When unstrained C4H6N4O3S2 (P-1) is measured, the volume is 10.81 Å³/atom (100 K, diffraction). Calculations on C$_{4}$H$_{6}$N$_{4}$O$_{3}$S$_{2}$ (#2) (-0.5% isotropic strain within the (100) plane) with r2SCAN+D4 yield a volume of 10 Å³/atom.

Calculations on Lu3AlTe6 (R-3) with SG4 yield a volume of 29 Å³/atom.

With SevenNet-l3i5 (machine-learned potential), we obtain for SrNbPSe$_{2}$ (#123) a volume of 26 Å³/atom.

With PET-OMAD-S (machine-learned potential), we obtain for ordered Hg$_{0.5}$Zn$_{0.5}$Se (#8) (Cm-type order, 54% pairs of dissimilar atoms) a volume of 25 Å³/atom.